DFT results

crystal, symmetry, system, functional, cell volume per atom [Å^3/atom], measured
Zn2STe, P3m1, -1.2% biaxial strain in the (11-20) plane, DFT (r2SCAN), 23.6, -
10H-SiC, "P3m1, no. 156", at a pressure of 8 GPa, DFT (r2SCAN), 10.0, SiC (P3m1) at ambient pressure: volume = 10.34 Å³/atom (diffraction)
HgBe₃S₂Se₂, "Pmm2, no. 25", +0.8% biaxial strain parallel to (001), SCAN+rVV10, 18.2, -
SrPt₃In₂, "P6/mmm, no. 191", -, DFT (r2SCAN), 20.9, -